Calculated properties

Q: What does SevenNet-l3i5 (machine-learned potential) give for Al4 Cu1 Mg1 O8 [F-43m]?
A: The longitudinal speed of sound in a polycrystal is 8.520 km/s, the transverse speed of sound in a polycrystal is 4.189 km/s and the elastic Debye temperature is 655.4 K.

Task: estimate the PET-OMat-S (machine-learned potential) result for Cr2 Ni1 Se4 [Fd-3m].
Answer: longitudinal speed of sound in a polycrystal 4.134 km/s, transverse speed of sound in a polycrystal 1.758 km/s and elastic Debye temperature 219.8 K

Q: What does RPBE give for WC-type hafnium mononitride?
A: The longitudinal speed of sound in a polycrystal is 5.593 km/s, the transverse speed of sound in a polycrystal is 3.195 km/s and the elastic Debye temperature is 457.4 K.
Experiment gives HfN (Fm-3m) a Debye temperature of 421 K (calorimetric).

Q: What does SevenNet-l3i5 (machine-learned potential) give for Heusler MnFe2Al (remark: not the ground state)?
A: The longitudinal speed of sound in a polycrystal is 6.205 km/s, the transverse speed of sound in a polycrystal is 3.026 km/s and the elastic Debye temperature is 448.8 K.

Task: estimate the SevenNet-l3i5 (machine-learned potential) result for Al2 Ba1 [Fd-3m] (with the lattice vectors of CaAl2).
Answer: longitudinal speed of sound in a polycrystal 5.351 km/s, transverse speed of sound in a polycrystal 2.293 km/s and elastic Debye temperature 277.5 K

Q: What does PBEsol give for α-tungsten semicarbide [P-3m1]?
A: The longitudinal speed of sound in a polycrystal is 5.710 km/s, the transverse speed of sound in a polycrystal is 3.116 km/s and the elastic Debye temperature is 447.8 K.
As measured, W2C (phase not stated) has a Debye temperature of 330 K.

Q: What does SevenNet-0 (machine-learned potential) give for As1 Cu1 O6 Sr2 [Fm-3m]?
A: The longitudinal speed of sound in a polycrystal is 5.697 km/s, the transverse speed of sound in a polycrystal is 2.991 km/s and the elastic Debye temperature is 437.7 K.

Task: estimate the PBEsol result for lead(II) selenide [Fm-3m] (with the lattice vectors of PbS).
Answer: longitudinal speed of sound in a polycrystal 3.748 km/s, transverse speed of sound in a polycrystal 1.974 km/s and elastic Debye temperature 222.9 K
When unstrained PbSe (Fm-3m) is measured, the longitudinal speed of sound is 3200 m/s (300 K, ultrasonic pulse-echo). When unstrained PbSe (NaCl type, Fm-3m) is measured, the transverse speed of sound is 1760 m/s. When unstrained PbSe (cubic, Fm-3m) is measured, the Debye temperature is 138 K (single crystal).

Q: What does MACE-MPA-0 (machine-learned potential) give for Li1 Ru2 W1 [Fm-3m]?
A: The longitudinal speed of sound in a polycrystal is 5.563 km/s, the transverse speed of sound in a polycrystal is 2.841 km/s and the elastic Debye temperature is 395.1 K.

Task: estimate the SevenNet-l3i5 (machine-learned potential) result for rock-salt cadmium(II) oxide.
Answer: longitudinal speed of sound in a polycrystal 4.844 km/s, transverse speed of sound in a polycrystal 2.321 km/s and elastic Debye temperature 324.6 K
Experiment gives it a Debye temperature of 255 K (NaCl structure, diffraction, neutral-atom scattering factors, X-ray Debye-Waller factors).

Task: estimate the LDA result for cubic germanium monotelluride [Fm-3m].
Answer: longitudinal speed of sound in a polycrystal 4.317 km/s, transverse speed of sound in a polycrystal 2.713 km/s and elastic Debye temperature 302.3 K
Experimentally, GeTe (R3m) has a transverse speed of sound of 1.8 km/s (polycrystal, resonant ultrasound spectroscopy) and a Debye temperature of 166 K (calorimetric, from liquid-helium-range heat capacity). Experimentally, GeTe (rhombohedral, R3m) has a longitudinal speed of sound of 3.384 km/s (ceramic, 300 K, ultrasonic flaw detector).

Q: What does CHGNet 0.3.0 (machine-learned potential) give for B2 cobalt aluminide [Pm-3m]?
A: The longitudinal speed of sound in a polycrystal is 6.312 km/s, the transverse speed of sound in a polycrystal is 3.012 km/s and the elastic Debye temperature is 445.3 K.
Experimentally, it has a Debye temperature of 630 K (calorimetric, adiabatic low-temperature calorimetry).

Q: What does PET-OMat-S (machine-learned potential) give for elpasolite CABB?
A: The longitudinal speed of sound in a polycrystal is 2.485 km/s, the transverse speed of sound in a polycrystal is 1.142 km/s and the elastic Debye temperature is 114.1 K.

Q: What does MEAM (force field) give for B2 CoFe?
A: The longitudinal speed of sound in a polycrystal is 6.321 km/s, the transverse speed of sound in a polycrystal is 3.191 km/s and the elastic Debye temperature is 469.5 K.

Task: estimate the GFN1-xTB (tight binding) result for fcc Ir [Fm-3m].
Answer: longitudinal speed of sound in a polycrystal 4.125 km/s, transverse speed of sound in a polycrystal 2.280 km/s and elastic Debye temperature 305.0 K
Measurements on it find a longitudinal speed of sound of 5380 m/s (fcc, 293 K), a transverse speed of sound of 3.145 km/s (298 K, quasi-isotropic) and a Debye temperature of 420 K (calorimetric, limit T to 0 K).

Q: What does PBEsol give for rock-salt ZnS [Fm-3m]?
A: The longitudinal speed of sound in a polycrystal is 5.719 km/s, the transverse speed of sound in a polycrystal is 3.141 km/s and the elastic Debye temperature is 415.3 K.
In the lab, ZnS (sphalerite, F-43m) shows a longitudinal speed of sound of 5.31 km/s (mean value for mineral) and a transverse speed of sound of 2.56 km/s. In the lab, ZnS (zincblende, F-43m) shows a Debye temperature of 339 K (calorimetric, low-temperature limit).

Task: estimate the SCC-DFTB (tight binding) result for 2H-silicon.
Answer: longitudinal speed of sound in a polycrystal 8.876 km/s, transverse speed of sound in a polycrystal 5.197 km/s and elastic Debye temperature 628.2 K
When Si (Fd-3m) is measured, the transverse speed of sound is 5.33 km/s. When Si (cubic, Fd-3m) is measured, the longitudinal speed of sound is 8.98 km/s (0 K) and the Debye temperature is 645 K (single crystal).

Task: estimate the AM05 result for CuAu-ordered InGaSb2 (remark: doubtful: the k-mesh, or the interpolation on it, may be too coarse).
Answer: longitudinal speed of sound in a polycrystal 3.687 km/s, transverse speed of sound in a polycrystal 2.050 km/s and elastic Debye temperature 213.6 K

Q: What does LDA give for antifluorite Mg2Sn [Fm-3m] (remark: doubtful)?
A: The longitudinal speed of sound in a polycrystal is 4.944 km/s, the transverse speed of sound in a polycrystal is 2.958 km/s and the elastic Debye temperature is 335.0 K.
When it is measured, the Debye temperature is 240 K (300 K).

Q: What does SevenNet-0 (machine-learned potential) give for Eu3 Fe1 O1 [Pm-3m]?
A: The longitudinal speed of sound in a polycrystal is 3.356 km/s, the transverse speed of sound in a polycrystal is 1.939 km/s and the elastic Debye temperature is 217.0 K.

Q: What does PET-OMAD-S (machine-learned potential) give for cadmium sulphide [F-43m] (with the lattice vectors of CdSe)?
A: The longitudinal speed of sound in a polycrystal is 3.691 km/s, the transverse speed of sound in a polycrystal is 2.114 km/s and the elastic Debye temperature is 229.8 K.
Measurements on unstrained CdS (P63mc) find a longitudinal speed of sound of 4.5 km/s (300 K), a transverse speed of sound of 1.79 km/s and a Debye temperature of 215 K (from elastic constants, low-temperature limit, T = 0).

Q: What does PBE give for zinc-blende gallium antimonide [F-43m] (with the lattice vectors of GaBi)?
A: The longitudinal speed of sound in a polycrystal is 3.505 km/s, the transverse speed of sound in a polycrystal is 2.276 km/s and the elastic Debye temperature is 230.7 K.
As measured, unstrained GaSb (F-43m) has a longitudinal speed of sound of 4.3 km/s, a transverse speed of sound of 2.52 km/s and a Debye temperature of 266 K.

Task: estimate the SevenNet-l3i5 (machine-learned potential) result for In4Bi3Sb [P-43m].
Answer: longitudinal speed of sound in a polycrystal 2.957 km/s, transverse speed of sound in a polycrystal 1.301 km/s and elastic Debye temperature 128.6 K

Q: What does rigid-ion Morse (force field) give for cubic perovskite BZO?
A: The longitudinal speed of sound in a polycrystal is 7.170 km/s, the transverse speed of sound in a polycrystal is 4.096 km/s and the elastic Debye temperature is 552.2 K.
Experiment gives BaZrO3 (Pm-3m) a Debye temperature of 544 K (from elastic constants, ultrasonic pulse echo).

Task: estimate the PBEsol result for cesium germanium trichloride [R3m] (remark: doubtful).
Answer: longitudinal speed of sound in a polycrystal 2.783 km/s, transverse speed of sound in a polycrystal 1.716 km/s and elastic Debye temperature 182.4 K

Q: What does rev-vdW-DF2 give for fcc copper (remark: doubtful)?
A: The longitudinal speed of sound in a polycrystal is 5.067 km/s, the transverse speed of sound in a polycrystal is 2.471 km/s and the elastic Debye temperature is 365.9 K.
Experiment gives it a longitudinal speed of sound of 5010 m/s, or 5.01 km/s (298 K, rolled), a transverse speed of sound of 2320 m/s (A1 (fcc)) and a Debye temperature of 343 K (fcc).

Q: What does PBEsol give for cubic ruthenium ditelluride (remark: doubtful)?
A: The longitudinal speed of sound in a polycrystal is 5.204 km/s, the transverse speed of sound in a polycrystal is 3.079 km/s and the elastic Debye temperature is 360.9 K.

Q: What does MEAM (force field) give for B2 NiTi [Pm-3m]?
A: The longitudinal speed of sound in a polycrystal is 5.676 km/s, the transverse speed of sound in a polycrystal is 2.897 km/s and the elastic Debye temperature is 410.3 K.
Experiment gives NiTi (P21/m) a Debye temperature of 356.5 K (polycrystal, calorimetric, relaxation calorimetry).

Q: What does MACE-MPA-0 (machine-learned potential) give for Cd2Mn2O7 [Fd-3m]?
A: The longitudinal speed of sound in a polycrystal is 5.855 km/s, the transverse speed of sound in a polycrystal is 3.059 km/s and the elastic Debye temperature is 452.2 K.

Task: estimate the MACE-MPA-0 (machine-learned potential) result for Ga3 Sr1 [Pm-3m].
Answer: longitudinal speed of sound in a polycrystal 3.522 km/s, transverse speed of sound in a polycrystal 2.091 km/s and elastic Debye temperature 240.7 K

Task: estimate the PET-MAD-S 1.6 (machine-learned potential) result for As1 Ca3 F3 [Pm-3m].
Answer: longitudinal speed of sound in a polycrystal 5.739 km/s, transverse speed of sound in a polycrystal 3.502 km/s and elastic Debye temperature 410.8 K

Task: estimate the PET-OMat-S (machine-learned potential) result for Au4 Ni1 [Im-3m].
Answer: longitudinal speed of sound in a polycrystal 3.198 km/s, transverse speed of sound in a polycrystal 1.376 km/s and elastic Debye temperature 172.2 K